Simulation summary

We ran PET-OMat-S (machine-learned potential) on IrNiRhRu (#35) and found that its lowest zone-center optical phonon frequency (negative if imaginary) is -151.3 cm-1.
When TiNa2N2 (#164) is calculated with DFT-r2SCAN, the ΔE_f is -0.74 eV atom⁻¹.
We ran PET-MAD-S 1.6+D3(BJ) (machine-learned potential) on KrF3 (#14) and found that its incompressibility is 11 GPa.
We ran DFT-PBEsol on V3GeC (Cmcm) and found that its V/N is 11.7 Å³/atom.
Measurements on GaCo2Fe (Fm-3m) find a saturation moment per atom of 1.3 μB (low temperature compared to Tc, SQUID magnetometry). We ran DFT-PBEsol on Heusler GaCo2Fe and found that its magnetization M is 1.25 μB per atom.
When Mn3N (#182) is calculated with DFT-r2SCAN, the magnetization M is 2.31 μB per atom.
We ran DFT-r2SCAN on Au4In (Imma) and found that its DOS near E_F (about ±0.2 eV) is 0.299 states/eV per atom.
When MoLi2F6 (#149) is calculated with PBEsol+SOC, the DOS near E_F (about ±0.2 eV) is 0.828 states/eV per atom, the largest single-site spin moment (m_max) is 1.674 μ_B and the largest orbital moment magnitude on any atom is 0.258 μ_B.
When Cs2KRbMg2Cd2Sb4 (Fmm2) (+1.2% uniaxial strain along [100]) is calculated with TASK, the electron effective mass m* is 0.23 m0.
We ran DFT-PBEsol on FeV7 (#139) and found that its incompressibility is 213 GPa.
When WCd3N4 (#121) is calculated with DFT (LDA), the calculated direct band gap is 1.724 eV.
We ran DFT-PBEsol on Yb2O2S (P-3m1) (at 3 GPa) and found that its V/N is 14.7 Å³/atom.
When LiIBr2 (P63/mmc) is calculated with WC, the harmonic mean of the directional hole effective masses is 1.125 m0, the c11 is 20.00 GPa, the c12 is 7.92 GPa, the c13 is 13.26 GPa and the c33 is 95.99 GPa.
We ran HSE06+D3 on Si2HCl5 (#14) (+1.2% uniaxial strain along [001]) and found that its longest Cl–X distance (X = first-shell neighbor) is 2.038 Å.
When Sc2GeTe (#156) (P3m1 order with 38% unlike pairs) is calculated with DFT-r2SCAN, the calculated E_gap is 0.00 eV.
When Hg2Pb3S3Te2 (#119) is calculated with MS2 (remark: doubtful: it includes the strain energy of another functional's geometry), the ΔE_f is -0.14 eV atom⁻¹.
When Ni2Pt3Fe4 (#12) is calculated with DFT-PBEsol, the V/N is 12.5 Å³/atom.
We ran r2SCAN+D3(BJ) on C6H6Se4 (#4) (at 0.5 GPa) and found that its electron effective mass m* is 2.17 m0.
We ran LAK on Ir3ZrY2 (#123) and found that its DOS near E_F (about ±0.2 eV) is 0.432 states/eV per atom.
When TeSe3O (#1) is calculated with TASK, the electron effective mass m* is 1.09 m0.
When Al4In2P5Sb (#156) (+1.5% biaxial strain in the (10-10) plane, other dimensions held) is calculated with DFT-HSE06, the calculated E_gap is 0.94 eV.
When MnRhNiAl (Pmmm) is calculated with SevenNet-0 (machine-learned potential) (remark: doubtful: it relaxed to a cell whose proportions differ from the given one's by over 8%), the ΔE_f is -0.49 eV atom⁻¹.
In experiments on SnSrO3 (Pnma), the volume is 13.07 Å³/atom (diffraction). We ran DFT-r2SCAN on SnSrO3 (#74) and found that its V/N is 13.3 Å³/atom.
We ran GAM on Al3GaInSb5 (#8) and found that its calculated direct band gap is 0.240 eV.
We ran DFT (LDA) on Cr3ZrHf2N6 (#189) and found that its calculated E_gap is 0.00 eV.
When CdSrBa2Te4 (#74) (Imma order with 62% unlike pairs) is calculated with DFT-HSE06, the energy relative to the P2/m ordering is 9.838 meV atom⁻¹.
When unstrained Ga2MnSe4 (I-4) is measured, the ordered moment is 4.8 μB (for Mn, neutron powder diffraction at 4.2 and 3 K). When defect chalcopyrite Ga2MnSe4 (-0.5% uniaxial strain along [001]) is calculated with TPSS, the largest single-site spin moment (m_max) is 4.295 μ_B, the strain energy E_s is 0.063 meV atom⁻¹ and the σ (uniaxial, tension positive) is -0.143 GPa.
We ran DFT-PBEsol on Pt7Y (#225) and found that its ΔE_f is -0.47 eV atom⁻¹.
When Cd5MgS3Te3 (#156) is calculated with DFT-r2SCAN, the D_calc is 4.939 g cm⁻³, the average nearest-neighbour interatomic distance is 2.603 Å, the a is 4.387 Å, the c is 21.49 Å and the mean bond length between the Cd site and its 4 nearest neighbours is 2.697 Å.
We ran DFT-HSE06 on Mg3Cd2ZnO6 (P3m1) and found that its calculated E_gap is 1.51 eV.
We ran DFT-HSE06 on AlLaTeSe (#6) (-1.5% uniaxial strain along [010]) and found that its a is 4.399 Å, its lattice parameter b is 12.71 Å, its c is 6.146 Å, its D_calc is 5.750 g cm⁻³, its average nearest-neighbour interatomic distance is 2.724 Å and its shortest Se–neighbor distance in the first coordination shell is 2.473 Å.
When CoTlCl3 (#194) (spins up-down-up-down) is calculated with PBEsol+SOC, the calculated E_gap is 0.00 eV.